When BeH<sub>2</sub> in I-42d, #122 is calculated with PBEsol+D3, the average volume per atom is 7 Å³/atom. In experiments on BeH2 (Ibam), the volume is 8.09 Å³/atom (diffraction).
We ran GGA-PBEsol on Pb substituting for Al (site 1 of 7) in Al7P5Sb2 in Cm (1 in 21) (remark: doubtful) and found that its total spin magnetic moment of the cell is 0.394 Bohr magnetons and its largest local spin magnetic moment μ<sub>spin</sub> is 0.043 Bohr magnetons.
When the (11-20) surface of CoPtNi3 in R3m (7.7 Å film) is calculated with GGA-PBEsol, the average DOS within approximately ±0.2 eV of the Fermi level is 1.482 states/eV per atom, the spin polarisation in the vicinity of the Fermi level is -72.72 % and the largest local spin magnetic moment μ<sub>spin</sub> is 1.960 Bohr magnetons.
We ran WC on the (001) surface of YZr4N4 in I4/m (9.1 Å film) and found that its average DOS within approximately ±0.2 eV of the Fermi level is 0.498 states/eV per atom.
When a neutral Al interstitial in Ti4AlAsN2 in P-6m2 (32-atom cell, from the pure elements) is calculated with GGA-PBEsol, the E<sub>f</sub> is 2.2 eV.
We ran HSE on Sn<sub>6</sub>Se<sub>2</sub>S<sub>3</sub> in C2, #5 and found that its average DOS within approximately ±0.4 eV of the Fermi level is 0.227 states/eV per atom.
When KNa<sub>2</sub>ScI<sub>6</sub> in R3, #146 is calculated with HISS, the computed widest band gap in the vicinity of the Fermi level is 4.193 eV and the computed electronic gap between occupied and empty levels is 4.193 eV.
We ran HSE on a Na<sub>In</sub> center in phi-AgIn<sub>2</sub> (1 in 16) and found that its average DOS within approximately ±0.4 eV of the Fermi level is 0.341 states/eV per atom.
We ran OFR2 on a neutral V<sub>O</sub> center (2-fold site) in BaPbHf<sub>2</sub>O<sub>6</sub> in Amm2, #38 (30-atom cell, from the pure elements) (remark: doubtful: it includes the strain energy of another functional's geometry) and found that its E<sub>f</sub> is 5.4 eV.
When an As<sub>Se</sub> center (site 2 of 9) in a sheet of HfSn<sub>4</sub>SSe<sub>9</sub> (1 in 18) is calculated with optB86b-vdW (remark: doubtful: it includes the strain energy of another functional's geometry), the substitutional energy is 2.0 eV.
We ran mBEEF on a (010) surface slab of Hf<sub>2</sub>CuGe (about 8 Å thick (on the ordered crystal's own axes), with Au for the outermost Cu) and found that its work function is 4.2 eV.
When the (1 1 0) facet of LaYAl<sub>2</sub> in P4/mmm, #123 (15.5 Å film) is calculated with DFT-LDA (remark: doubtful: it includes the strain energy of another functional's geometry), the surface energy is 1.2 J m⁻².
When the (0 1 0) facet of Y<sub>5</sub>S<sub>6</sub> in C2/m, #12 (5.8 Å film) is calculated with r²SCAN (remark: doubtful: the average over energy may be far from the value at the Fermi level itself, and can even change the other way), the average DOS within approximately ±0.2 eV of the Fermi level is 0.394 states/eV per atom.
When Zr<sub>2</sub>PtSi<sub>2</sub> in Immm, #71 is calculated with WC, the average DOS within approximately ±0.4 eV of the Fermi level is 0.554 states/eV per atom.
We ran PET-OMAD-S (machine-learned potential) on the (10-10) facet of Cu<sub>5</sub>Al in P-62m, #189 (11.5 Å film) and found that its surface energy is 1.9 J m⁻².
We ran r²SCAN on a Zr<sub>V</sub> center (site 1 of 2) in V<sub>5</sub>MoSi<sub>2</sub> in P-4m2, #115 (1 in 20) and found that its substitutional energy is 1.5 eV.
We ran r²SCAN on a neutral V<sub>Pd</sub> center in Y<sub>4</sub>PdS<sub>2</sub> in Cmcm, #63 (28-atom cell, from the pure elements) and found that its E<sub>f</sub> is 2.7 eV.
We ran HSE on TaVFe in Imma and found that its average DOS within approximately ±0.4 eV of the Fermi level is 0.575 states/eV per atom, its polycrystalline shear modulus in the Voigt-Reuss-Hill approximation is 78.45 GPa, its E<sub>VRH</sub> is 213.4 GPa, its Voigt-Reuss-Hill Poisson ratio ν<sub>VRH</sub> is 0.360, its longitudinal sound speed in the polycrystalline material is 5.516 km/s and its aggregate shear-wave velocity V<sub>S</sub> is 2.579 km/s.
When NaCr<sub>5</sub>Se<sub>8</sub> in C2/m, #12 is calculated with PBEsol+SOC, the largest local spin magnetic moment μ<sub>spin</sub> is 3.025 Bohr magnetons and the maximum absolute site-resolved orbital moment m<sub>orb</sub> is 0.004 Bohr magnetons.
We ran HSE on the (0 1 0) facet of Zr<sub>2</sub>ZnAl in Amm2, #38 (8.4 Å film) and found that its work function is 3.3 eV.
We ran r²SCAN on a neutral Ge vacancy in Pd3Ni3GeSi5 in P4mm (48-atom cell) (remark: doubtful: the result may have an error that comes from the set-up or the analysis) and found that its average outward movement of the atoms coordinating the defect site is -0.037 Å.
We ran optPBE-vdW on the (0 0 1) facet of NiAu in P4/nmm, #129 (20.8 Å film) and found that its computed bandgap energy is 0.0 eV.
When the (100) surface of GaAlAsSb in Pmm2 (10.5 Å film) is calculated with DFT-LDA, the E<sub>vac</sub> − E<sub>VBM</sub> is 4.9 eV.
We ran MS0 on the (0 0 1) facet of Ti<sub>3</sub>MoIr in Cmcm, #63 (4.4 Å film) and found that its computed bandgap energy is 0.0 eV.